DFT results

YAlN2 [P3m1, No. 156] by DFT-LDA => static dielectric constant 12
CdMg2Bi2 [P-3m1, No. 164] by GGA-PBEsol (remark: without LO-TO splitting) => highest zone-center phonon 202 cm-1
D022 NbGa3 by GGA-PBEsol => lattice constant a 3.773 Å, lattice constant c 8.677 Å, density 8.120 g/cm³, mean distance to the nearest neighbour 2.668 Å, shortest distance from Nb to its first shell of neighbours 2.668 Å, longest distance from Nb to its first shell of neighbours 2.875 Å [measured: a = 3.803 Å]
CaZn2As2 [P-3m1, No. 164] by GGA-PBE => volume 21 Å³/atom [measured: volume = 21.03 Å³/atom (diffraction)]
zinc-blende CdSe by GGA-PBEsol => volume 28 Å³/atom [measured: CdSe (P63mc): volume = 28.05 Å³/atom (diffraction)]
epsilon-TiH2 by GGA-PBEsol (remark: doubtful) => mean Fermi velocity 2.410 10⁵ m/s
HfNbSi [P3m1, No. 156], fixed HfMoSi cell by GGA-PBEsol => calculated band gap 0.0 eV
hcp Cd [P63/mmc, No. 194], biaxial ε_∥ = -0.75%, (10-10) plane by r²SCAN => mean Fermi velocity 13.85 10⁵ m/s, Drude plasma energy (mean over directions) 7.844 eV, resistivity times mean free path, ρλ (mean over directions) 12.76 10⁻¹⁶ Ω m², mean in-plane stress, positive in tension -0.779 GPa
Mg8SnSi3 [Pm-3m] by r²SCAN (remark: doubtful: it includes the strain energy of another functional's geometry) => formation energy -0.2 eV/atom
HfSnC2 [P-4m2, No. 115] by GGA-PBEsol => formation energy 0.3 eV/atom
HgZnS2 [P63mc, No. 186] by GGA-PBEsol => bulk modulus 67 GPa
NiCuAl2 [P-6m2] by r²SCAN (remark: doubtful: it includes the strain energy of another functional's geometry) => formation energy -0.3 eV/atom
B2 ScAg [Pm-3m] by rSCAN => volume 20 Å³/atom [measured: volume = 19.86 Å³/atom (diffraction)]
InScN2 [P-4m2] by GGA-PBEsol => elastic constant C13 122.4 GPa, elastic constant C33 166.3 GPa, elastic constant C44 60.92 GPa, Poisson's ratio (Hill average) 0.358, longitudinal speed of sound in a polycrystal 6.170 km/s, transverse speed of sound in a polycrystal 2.901 km/s
damiaoite (PtIn2) by WC => density of states within about 0.2 eV of the Fermi level 0.380 states/eV per atom, mean Fermi velocity 11.32 10⁵ m/s
Al2GaP2As [I-4m2, No. 119] by PET-MAD-S 1.6 (machine-learned potential) => volume 21 Å³/atom